DFT results

rock-salt indium arsenide (Fm-3m), -4.5% uniaxial strain along [110] | r²SCAN (remark: doubtful) | strain energy per atom 13.53 meV/atom
CsLuSTe (R3m) | r2SCANh | theoretical energy gap 2.0 eV
ZrSe3 (P21/m) | GFN1-xTB (tight binding) | V/N 22 Å³ per atom; vs experimental value: volume 23.89 Å³/atom (diffraction)
Ta3W5 (Pmm2) | r²SCAN | calculated density 18.00 g/cc | mean nearest-neighbor separation 2.631 angstrom | a-axis length 5.122 angstrom | unit cell dimension b 5.137 angstrom | lattice parameter c 5.125 angstrom | mean Ta-site bond distance (CN = 14) 2.980 angstrom
BaO4Br2 (Ccce) | HSE | theoretical energy gap 3.2 eV
cubic Nb6PtGa (Pm-3), on the lattice of Mo6PtGa | HISS+SOC | electronic density of states near the Fermi level (within about 0.2 eV) 0.887 states/eV per atom
monoclinic C6Br4O6Ru2 (C2/m), at 0.5 GPa | rVV10 (remark: without LO-TO splitting) | top zone-centre optical mode 2086 1/cm
orthorhombic Ba2GeO4 (barium orthogermanate) (Fddd), on the lattice of Ba2SiO4 | AM05 | theoretical direct gap E_g,dir 3.893 eV